{"formula": "NbTe2H", "sg": "R3m", "xc": "PBEsol on HSE06 bands with spin–orbit coupling", "one-third of the trace of the electron mobility tensor at 300 K [cm² V⁻¹ s⁻¹]": 366.9, "basal-plane electron mobility at 300 K [cm² V⁻¹ s⁻¹]": 339.7, "electron mobility (∥ c, 300 K) [cm² V⁻¹ s⁻¹]": 421.1, "hole mobility perpendicular to the c axis at 300 K [cm² V⁻¹ s⁻¹]": 61.20}
{"formula": "wurtzite cadmium telluride", "sg": "P6₃mc, no. 186", "case": "under biaxial strain of -0.75% in the (11-20) plane", "xc": "PBEsol on HSE06 bands with spin–orbit coupling", "one-third of the trace of the electron mobility tensor at 300 K [cm² V⁻¹ s⁻¹]": 1202, "average electron mobility in the strained plane at 300 K [cm² V⁻¹ s⁻¹]": 1207, "electron mobility perpendicular to the strained plane at 300 K [cm² V⁻¹ s⁻¹]": 1192, "μh (300 K, directional average) [cm² V⁻¹ s⁻¹]": 81.37, "average hole drift mobility in the plane of strain at 300 K [cm² V⁻¹ s⁻¹]": 87.17, "component of the hole mobility tensor normal to the strained plane at 300 K [cm² V⁻¹ s⁻¹]": 69.76, "measured": "unstrained CdTe (F-43m): electron mobility = 1050 cm²/(V s) (295 K); unstrained CdTe (phase not stated): hole mobility = 100 cm²/(V s) (300 K, pure material)"}
{"formula": "rhombohedral ordered Ga₀.₅Al₀.₅BN₂", "sg": "R3m, no. 160", "case": "at a pressure of 20 GPa", "xc": "PBEsol on HSE06 bands with spin–orbit coupling", "one-third of the trace of the electron mobility tensor at 300 K [cm² V⁻¹ s⁻¹]": 285.3, "basal-plane electron mobility at 300 K [cm² V⁻¹ s⁻¹]": 246.8, "electron mobility (∥ c, 300 K) [cm² V⁻¹ s⁻¹]": 362.3, "μh (300 K, directional average) [cm² V⁻¹ s⁻¹]": 33.79, "hole mobility perpendicular to the c axis at 300 K [cm² V⁻¹ s⁻¹]": 49.77, "hole mobility along the c axis at 300 K [cm² V⁻¹ s⁻¹]": 1.835}
{"formula": "gamma-triphosphorus pentanitride", "case": "-1% [100] uniaxial strain", "xc": "PBEsol on HSE06 bands with spin–orbit coupling", "remark": "doubtful", "one-third of the trace of the electron mobility tensor at 300 K [cm² V⁻¹ s⁻¹]": 42.96, "longitudinal electron mobility (parallel to stress, 300 K) [cm² V⁻¹ s⁻¹]": 56.21, "μn (⊥ stress, avg., 300 K) [cm² V⁻¹ s⁻¹]": 36.34, "μh (300 K, directional average) [cm² V⁻¹ s⁻¹]": 34.23, "average μh normal to the stress axis at 300 K [cm² V⁻¹ s⁻¹]": 43.59}
{"formula": "trigonal tin monosulfide (SnS)", "sg": "P3m1, no. 156", "case": "under biaxial strain of +1.5% in the (0001) plane", "xc": "PBEsol on HSE06 bands with spin–orbit coupling", "one-third of the trace of the electron mobility tensor at 300 K [cm² V⁻¹ s⁻¹]": 94.16, "average electron mobility in the strained plane at 300 K [cm² V⁻¹ s⁻¹]": 102.8, "electron mobility perpendicular to the strained plane at 300 K [cm² V⁻¹ s⁻¹]": 76.96, "measured": "unstrained SnS (orthorhombic, Pnma): electron mobility = 13 cm²/(V s)"}
{"formula": "tetragonal ordered In₀.₅Ga₀.₅N", "sg": "I-42d, no. 122", "case": "under biaxial strain of -1% in the (001) plane", "xc": "PBEsol on HSE06 bands with spin–orbit coupling", "one-third of the trace of the electron mobility tensor at 300 K [cm² V⁻¹ s⁻¹]": 2078, "average electron mobility in the strained plane at 300 K [cm² V⁻¹ s⁻¹]": 2133, "electron mobility perpendicular to the strained plane at 300 K [cm² V⁻¹ s⁻¹]": 1967, "μh (300 K, directional average) [cm² V⁻¹ s⁻¹]": 67.30, "average hole drift mobility in the plane of strain at 300 K [cm² V⁻¹ s⁻¹]": 67.11, "component of the hole mobility tensor normal to the strained plane at 300 K [cm² V⁻¹ s⁻¹]": 67.67}
{"formula": "cubic Be₃Se₄Zn", "sg": "P-43m, no. 215", "case": "under biaxial strain of +1.5% in the (110) plane", "xc": "PBEsol on HSE06 bands with spin–orbit coupling", "one-third of the trace of the electron mobility tensor at 300 K [cm² V⁻¹ s⁻¹]": 173.2, "average electron mobility in the strained plane at 300 K [cm² V⁻¹ s⁻¹]": 184.6, "electron mobility perpendicular to the strained plane at 300 K [cm² V⁻¹ s⁻¹]": 150.4, "μh (300 K, directional average) [cm² V⁻¹ s⁻¹]": 137.7, "average hole drift mobility in the plane of strain at 300 K [cm² V⁻¹ s⁻¹]": 85.71, "component of the hole mobility tensor normal to the strained plane at 300 K [cm² V⁻¹ s⁻¹]": 241.6}
{"formula": "greenockite (cadmium sulfide)", "case": "+0.5% [1-100] uniaxial strain", "xc": "PBEsol on HSE06 bands with spin–orbit coupling", "one-third of the trace of the electron mobility tensor at 300 K [cm² V⁻¹ s⁻¹]": 387.2, "longitudinal electron mobility (parallel to stress, 300 K) [cm² V⁻¹ s⁻¹]": 395.9, "μn (⊥ stress, avg., 300 K) [cm² V⁻¹ s⁻¹]": 382.9, "μh (300 K, directional average) [cm² V⁻¹ s⁻¹]": 24.90, "hole mobility along the stress direction at 300 K [cm² V⁻¹ s⁻¹]": 22.90, "average μh normal to the stress axis at 300 K [cm² V⁻¹ s⁻¹]": 25.90, "measured": "unstrained CdS (P63mc): electron mobility = 0.034 m²/(V s) (300 K, intrinsic); unstrained CdS (hexagonal, P63mc): hole mobility = 50 cm²/(V s) (300 K, highest reported)"}